With r2SCAN+D3(BJ), we obtain for monoclinic KSnFI2 [P2_1/m] (-3% biaxial strain in the (001) plane) a V/N of 30.8 Å3/atom.

With HSE12, we obtain for cubic Rh2As [Fm-3m] a V/N of 14.9 Å3/atom.

With GGA-PBEsol, we obtain for CuAu2SbSe4 [I-4] a V/N of 24.8 Å3/atom.

Calculations on tetragonal diiron phosphide [I4/mcm] with r2SCAN+rVV10 yield a V/N of 10.8 Å3/atom. When Fe2P (P-62m) is measured, the volume is 11.46 Å³/atom (295 K, diffraction).